Computed values

* palmierite-type strontium orthovanadate, [0001] axis strained uniaxially by +1.2%: DFT-r2SCAN lowest optical-branch frequency at the BZ center (negative for an imaginary mode) -65.16 1/cm, relative permittivity εr (electronic contribution, averaged over directions) 3.586, directionally averaged long-wavelength refractive index 1.894, birefringence (ne − no) 0.012
* WSnGe2O8 in #10: SevenNet-0 (machine-learned potential) lowest optical-branch frequency at the BZ center (negative for an imaginary mode) 93.59 1/cm
* Zr3NiSi4 in #6: PET-OMat-S (machine-learned potential) lowest optical-branch frequency at the BZ center (negative for an imaginary mode) 103.2 1/cm
* In3GaAs3Sb in Amm2: DFT-PBEsol lowest optical-branch frequency at the BZ center (negative for an imaginary mode) 27.32 1/cm
* GeZrO3 in Amm2: DFT-PBEsol lowest optical-branch frequency at the BZ center (negative for an imaginary mode) -227.5 1/cm
* NbSi4C5 in #156: DFT-r2SCAN lowest optical-branch frequency at the BZ center (negative for an imaginary mode) 47.82 1/cm
* CaCd2P2 in #164, at 1.5 GPa: DFT-PBEsol lowest optical-branch frequency at the BZ center (negative for an imaginary mode) 79.90 1/cm
* ordered InGa0.5Al0.5O3 in #187: DFT-PBE lowest optical-branch frequency at the BZ center (negative for an imaginary mode) 85.35 1/cm, relative permittivity εr (electronic contribution, averaged over directions) 4.286
* ordered LaGa0.5Al0.5O3 in #123: MACE-MPA-0 (machine-learned potential) lowest optical-branch frequency at the BZ center (negative for an imaginary mode) 62.34 1/cm
* ordered Ge0.25Si0.75 in #115: vdW-DF2 lowest optical-branch frequency at the BZ center (negative for an imaginary mode) 131.9 1/cm
* ordered Ge1.5Si1.5N4 in #146: PET-MAD-S 1.6 (machine-learned potential) lowest optical-branch frequency at the BZ center (negative for an imaginary mode) 177.1 1/cm
* VNbN2 in #156: MACE-MPA-0 (machine-learned potential) (remark: doubtful: it relaxed to a cell whose proportions differ from the given one's by over 8%) lowest optical-branch frequency at the BZ center (negative for an imaginary mode) 107.6 1/cm
* ordered Ta0.5Nb0.5C in #44: DFT-PBE lowest optical-branch frequency at the BZ center (negative for an imaginary mode) 114.7 1/cm
* SbGa2As3 in P3m1: PET-OMAD-S (machine-learned potential) lowest optical-branch frequency at the BZ center (negative for an imaginary mode) 27.22 1/cm
* ZnGaPS in #160, -1.5% (0001) biaxial strain, out-of-plane dimension fixed: DFT-PBEsol lowest optical-branch frequency at the BZ center (negative for an imaginary mode) 67.81 1/cm, relative permittivity εr (electronic contribution, averaged over directions) 8.082, directionally averaged long-wavelength refractive index 2.843
* Ti2Rh5Co2Al5 in #99: SevenNet-l3i5 (machine-learned potential) lowest optical-branch frequency at the BZ center (negative for an imaginary mode) 50.33 1/cm
* TaLiS2 in #194: DFT-r2SCAN lowest optical-branch frequency at the BZ center (negative for an imaginary mode) -174.3 1/cm
* ordered In0.2Ga0.8P0.6As0.4 in #160: DFT-PBEsol lowest optical-branch frequency at the BZ center (negative for an imaginary mode) 42.85 1/cm
* YAl2N3 in #63: MACE-MPA-0 (machine-learned potential) lowest optical-branch frequency at the BZ center (negative for an imaginary mode) -328.0 1/cm
* 1T-hafnium disulphide, +2.4% (0001) biaxial strain, out-of-plane dimension fixed: PBE+D3(BJ) lowest optical-branch frequency at the BZ center (negative for an imaginary mode) 144.1 1/cm, relative permittivity εr (electronic contribution, averaged over directions) 8.325, directionally averaged long-wavelength refractive index 2.885 [experimental value: unstrained HfS2 (P-3m1): electronic permittivity 6.2 (in the basal plane, infrared reflectivity), refractive index 2.49]
* SrPbTi2O6 in #25: MACE-MPA-0 (machine-learned potential) lowest optical-branch frequency at the BZ center (negative for an imaginary mode) 70.27 1/cm
* Li2O in Fm-3m: PET-MAD-S 1.6 (machine-learned potential) lowest optical-branch frequency at the BZ center (negative for an imaginary mode) 465.2 1/cm
* Pb2CGe in R3m: PET-MAD-S 1.6 (machine-learned potential) lowest optical-branch frequency at the BZ center (negative for an imaginary mode) 23.69 1/cm
* gallium(III) nitride (GaN) in #194: PBE+D3(BJ)-ATM lowest optical-branch frequency at the BZ center (negative for an imaginary mode) -354.6 1/cm, relative permittivity εr (electronic contribution, averaged over directions) 6.550, directionally averaged long-wavelength refractive index 2.559 [experimental value: GaN (P63mc): electronic permittivity 5.5; GaN (hexagonal, P63mc): refractive index 2.33 (at 1240 nm, at 1 eV)]
* SrZrN2 in #166, -2.4% (0001) biaxial strain, out-of-plane dimension fixed: PET-MAD-S 1.6 (machine-learned potential) lowest optical-branch frequency at the BZ center (negative for an imaginary mode) 122.8 1/cm
* NbWS4 in #187: r²SCAN+D3(BJ)-ATM lowest optical-branch frequency at the BZ center (negative for an imaginary mode) 24.29 1/cm
* h-ScN in P63/mmc: DFT-r2SCAN lowest optical-branch frequency at the BZ center (negative for an imaginary mode) 261.6 1/cm, relative permittivity εr (electronic contribution, averaged over directions) 6.968, directionally averaged long-wavelength refractive index 2.640 [experimental value: ScN (Fm-3m): electronic permittivity 8.3 (film, spectroscopic ellipsometry), refractive index 2.46]
* ordered In0.4Al0.6As0.8Sb0.2 in #160: PET-OMat-S+D3(BJ) (machine-learned potential) lowest optical-branch frequency at the BZ center (negative for an imaginary mode) 33.45 1/cm
* Sr2OsO2S2 in #44: MACE-MPA-0 (machine-learned potential) lowest optical-branch frequency at the BZ center (negative for an imaginary mode) -76.36 1/cm
* ordered Ge0.875Si0.125 in #38, under +4.5% shear between [001] and [100]: DFT-PBE lowest optical-branch frequency at the BZ center (negative for an imaginary mode) 58.41 1/cm
* barium silicide (BaSi2) in #191, at 0.5 GPa: DFT-PBE lowest optical-branch frequency at the BZ center (negative for an imaginary mode) -48.72 1/cm
* rock-salt lanthanum monophosphide in #225, under biaxial strain of -3% in the (001) plane: DFT-PBEsol lowest optical-branch frequency at the BZ center (negative for an imaginary mode) 116.0 1/cm